- Cd₄MgSTe₄ (Cm): r2SCANh calculated direct band gap 1.797 eV
- FeRh₄In₅ (P4/mmm): PBEsol formation enthalpy -0.28 eV/atom
- Fe₅Pt₄ (I4/mmm), spin polarisation off: PBEsol density of states within about 0.4 eV of the Fermi energy 1.632 states/eV per atom, ΔE relative to the FM-initialized calculation 234.9 meV per Fe atom
- Pd₂Al₃ (P6₃/mmc): rMS-RPBEl density of states within about 0.2 eV of the Fermi energy 0.408 states/eV per atom
- spinel ZnGa₂O₄ (Fd-3m), uniaxial [001] strain of +0.8%: RS-DDH calculated direct band gap 5.114 eV
- Y₃AlO₆ (Cmc2₁), under 9 GPa: LDA (remark: doubtful: it includes the strain energy of another functional's geometry) enthalpy relative to the R3 phase -91.29 meV per atom
- BeSe (P-3m1): LDA directionally averaged hole effective mass (harmonic mean) 0.452 m_e
- Y3Si2C2 (I4/mmm), on the lattice of U3Si2C2: PBEsol (remark: without LO-TO splitting) top zone-centre optical mode 894 1/cm
- Sn4TeS7 (P3m1), +1.5% biaxial strain in the (0001) plane: r2SCAN+D3(BJ) calculated direct band gap 1.214 eV
- NbIr (P4/mmm), -1% uniaxial strain along [001]: PET-OMAD-S (machine-learned potential) mean atomic volume 15.5 Å^3/atom [lab value: unstrained NbIr (P4/mmm): volume = 15.66 Å³/atom (diffraction)]
- Mn₃NP (Cmcm): r2SCAN (remark: doubtful) mean atomic volume 10.9 Å^3/atom
- Mn₂IrIn (F-43m): SevenNet-l3i5 (machine-learned potential) (remark: without LO-TO splitting) top zone-centre optical mode 217 1/cm
- Pb₄CdSe₅ (I4/mmm): TM energy at which optical absorption first reaches 10 per micrometre 1.570 eV, reflectance (589 nm) 51.95 %, 589 nm refractive index 5.575, optical extinction coefficient at a wavelength of 589 nm 1.782, 193 nm refractive index 1.274, optical extinction coefficient at a wavelength of 193 nm 1.556
- MgNi₂O₃ (Cmmm): r2SCAN density of states within about 0.2 eV of the Fermi energy 0.426 states/eV per atom, spin polarization ratio near the Fermi energy -39.18 %, maximum spin magnetic moment on a single atom 0.634 Bohr magnetons
- HfSn₂TiS₈ (C2/m), biaxially strained by +3.6% in the (001) plane: HSE06 mean atomic volume 23.9 Å^3/atom
- FeNiSe₄ (P2₁/c): PET-OMat-S (machine-learned potential) bulk modulus B_0 105 GPa
- Cs₂Hg₂Te₃ (C2/m): WC (remark: doubtful) conduction-band effective mass 0.14 m_e
- Ta5Pd (P4/mmm): EAM (force field) frequency of the lowest Γ-point optical mode (negative values denote imaginary frequencies) 69.53 1/cm
- ErZrCo₂ (Fm-3m): PBEsol+U (remark: doubtful: the run may have ended in a false, metastable or unconverged electronic or spin state) density of states within about 0.2 eV of the Fermi energy 3.004 states/eV per atom, ⟨v_F⟩ 1.011 10⁵ m/s, spin polarization ratio near the Fermi energy -75.76 %, maximum spin magnetic moment on a single atom 2.815 Bohr magnetons
- Ru₄Ni₂Pd₃ (Immm): r2SCAN ρ_calc 11.63 g/cm^3, mean nearest-neighbour (NN) spacing 2.588 angstrom, lattice constant a 3.673 angstrom, length of lattice vector b 7.941 angstrom, c-axis lattice parameter 8.231 angstrom, average nearest-neighbor distance at the 12-coordinate Ru site 2.660 angstrom
- rhombohedral Lu₆MoO₁₂: mBJ calculated direct band gap 2.558 eV
- HfPtSe₂Te₂ (P3m1): r2SCAN+D3(BJ) mean atomic volume 26.1 Å^3/atom
- Pd2GeS6 (C2/m): MS-PBEl directionally averaged hole effective mass (harmonic mean) 1.063 m_e
- Cu2CdSiS2Se2 (C2): PBEsol (remark: doubtful) one-third of the trace of the high-frequency dielectric tensor 9.146, direction-averaged n(0) 3.024
- RuCo₃Pt₂Ni₂ (P-4m2), under 4 GPa: HISS net magnetization 1.38 Bohr magnetons per atom
- CaFePdGe₂ (I-4m2): HSE06 (remark: not the ground state) formation enthalpy -0.53 eV/atom
- Hf2Cr2AlC3 (P63/mmc): PBEsol ρ_calc 9.064 g/cm^3, mean nearest-neighbour (NN) spacing 2.177 angstrom, lattice constant a 3.112 angstrom, c-axis lattice parameter 22.90 angstrom, average nearest-neighbor distance at the 6-coordinate Hf site 2.277 angstrom
- BiSCl (Pnma), same cell size and shape as BiSBr: AM05 conduction-band effective mass 0.80 m_e
- TiSn₃S₇Te (P3m1): r2SCAN+rVV10 mean atomic volume 23.2 Å^3/atom
- MoReS₄, 2D sheet, under an in-plane biaxial strain of +1.5%: optB88-vdW calculated band gap 0.00 eV
- Rb2MgMnF6 (P4/mmm), +1.5% biaxial strain in the (001) plane: HSE06 (remark: not the ground state) maximum spin magnetic moment on a single atom 4.654 Bohr magnetons, total energy per atom referenced to zero strain 2.147 meV per atom, half-trace of the in-plane stress tensor (compression negative) 1.825 GPa
- HfCrRuAl (F-43m), biaxially strained by +1.6% in the (111) plane: SevenNet-0 (machine-learned potential) total energy per atom referenced to zero strain 5.213 meV per atom, half-trace of the in-plane stress tensor (compression negative) 3.487 GPa